First-principles data

[DFT-HSE06] MgYPd₂ [P4/mmm]: elastic constant C13 = 73.05 GPa, elastic constant C33 = 137.9 GPa, elastic constant C44 = 34.27 GPa, Poisson's ratio (Hill average) = 0.331, longitudinal speed of sound in a polycrystal = 4.366 km/s, transverse speed of sound in a polycrystal = 2.196 km/s
[DFT-PBEsol] CaSnO3 [R-3], +2% biaxial strain in the (0001) plane: volume = 13.6 Å³/atom; vs lab value: unstrained CaSnO3 (R-3): volume 13.29 Å³/atom (diffraction)
[DFT (LDA)] HfAuIn [F-43m], +2% biaxial strain in the (001) plane: calculated band gap = 0.26 eV
[rVV10] MgY₂Te₄ [R-3m]: formation energy = -1.18 eV/atom
[PET-OMAD-S (machine-learned potential)] MgGa2Ge [P4/mmm]: formation energy = -0.06 eV/atom
[BEEF-vdW] TiNb₂Al [P4₂/mmc]: formation energy = -0.20 eV/atom
[DFT-r2SCAN] Sr₄SnTe₅ [I4/mmm]: lattice constant a = 4.697 Å, lattice constant c = 33.32 Å, density = 5.002 g/cm³, mean distance to the nearest neighbour = 3.295 Å, shortest distance from Sn to its first shell of neighbours = 3.260 Å, longest distance from Sn to its first shell of neighbours = 3.321 Å
[DFT-PBEsol] CaMgGe [P4/nmm]: lowest optical phonon at the zone centre (negative if imaginary) = 106.6 cm⁻¹
[PBEsol+SOC] NbVRu2 [P4/mmm]: density of states within about 0.2 eV of the Fermi level = 1.575 states/eV per atom
[MACE-MPA-0 (machine-learned potential)] ordered Ba₀.₅Sr₀.₅In₂O₄ [P-31m]: lowest optical phonon at the zone centre (negative if imaginary) = -150.2 cm⁻¹
[DFT-HSE06] Mn₃Si₄ [I4/mmm]: lowest optical phonon at the zone centre (negative if imaginary) = -128.4 cm⁻¹
[HSE03] Y₃Au₃Ag₃Al₂Ga [Imm2], +3.6% uniaxial strain along [001]: volume = 19.9 Å³/atom
[DFT-HSE06] AgZr₆Al [P4/mmm]: calculated band gap = 0.00 eV
[DFT (LDA)] LiAgS [F-43m] (remark: without LO-TO splitting): highest zone-center phonon frequency = 278 cm-1
[DFT-PBEsol] Bi2AsN [P4/mmm] (remark: doubtful): mean Fermi velocity = 5.096 10⁵ m/s
[DFT-HSE06] Bi₄S₃OCl₄ [P3m1] (remark: doubtful: it includes the strain energy of another functional's geometry): formation energy = -0.68 eV/atom
[DFT-r2SCAN] Ag₄Al [Immm], at 10 GPa: density of states within about 0.2 eV of the Fermi level = 0.221 states/eV per atom
[MACE-MPA-0 (machine-learned potential)] La₂Ni₄ZnGe₃ [P-4m2] (remark: without LO-TO splitting): highest zone-center phonon frequency = 198 cm-1
[PBEsol0] CdHgSTe [Pmm2], +1.6% biaxial strain in the (001) plane: calculated band gap = 1.10 eV
[DFT (LDA)] SrAuCuGe2 [I-4m2] (remark: without LO-TO splitting): highest zone-center phonon frequency = 235 cm-1
[PET-OMAD-S (machine-learned potential)] MgTlAs [P4/nmm] (remark: without LO-TO splitting): highest zone-center phonon frequency = 265 cm-1
[DFT-HSE06] perovskite KZnF₃: calculated smallest direct gap = 7.859 eV
[r2SCAN+D3(BJ)] SiP [R3m]: lattice constant a = 3.504 Å, lattice constant c = 22.86 Å, density = 2.421 g/cm³, mean distance to the nearest neighbour = 2.254 Å, shortest distance from P to its first shell of neighbours = 2.254 Å, longest distance from P to its first shell of neighbours = 2.254 Å; vs lab value: SiP (Cmc21): density 2.4 g/cm³ (powder)
[DFT-HSE06] MgRhZn [Amm2], +3% biaxial strain in the (100) plane, other dimensions held: density of states within about 0.2 eV of the Fermi level = 0.219 states/eV per atom, energy relative to the unstrained cell = 21.20 meV/atom, mean in-plane stress, positive in tension = 7.037 GPa
[PET-OMAD-S (machine-learned potential)] InGa3P2Sb2 [P-4m2]: bulk modulus = 59 GPa
[r2SCAN+D3(BJ)] ordered InI₀.₅Br₀.₅ [P-1] (remark: doubtful: it relaxed to a cell whose proportions differ from the given one's by over 8%): calculated band gap = 0.09 eV
[DFT-r2SCAN] Ga7P6Sb [R3m]: density = 4.416 g/cm³, mean distance to the nearest neighbour = 2.374 Å, lattice constant a = 3.921 Å, lattice constant c = 67.41 Å, mean distance from the Ga site to its 4 nearest neighbours = 2.405 Å
[DFT-HSE06] Na₂Fe₂OS₂ [I4/mmm] (remark: doubtful): calculated band gap = 1.82 eV
[PET-OMat-S (machine-learned potential)] YVO₄ [P4/nbm]: volume = 12.1 Å³/atom; vs lab value: YVO4 (I41/amd): volume 13.28 Å³/atom (diffraction)
[HSE06+D3(BJ)] PdNO₂F₆ [Cmmm], at 1.5 GPa: lowest optical phonon at the zone centre (negative if imaginary) = -533.6 cm⁻¹
[DFT-PBEsol] AlB2-type CrB2 [P6/mmm], +2.25% biaxial strain in the (11-20) plane: density of states within about 0.2 eV of the Fermi level = 0.850 states/eV per atom, mean Fermi velocity = 2.605 10⁵ m/s, spin polarisation near the Fermi level = 53.61 %, largest spin moment on one atom = 0.820 μB, energy relative to the unstrained cell = 10.69 meV/atom, mean in-plane stress, positive in tension = 10.23 GPa; vs lab value: CrB2 (P6/mmm): ordered moment 0.5 μB (for Cr, in a cycloidal order, by neutron scattering, on a very thin sample)
[WC] Tl₂PtBr₄Cl₂ [I4/mmm]: formation energy = -0.95 eV/atom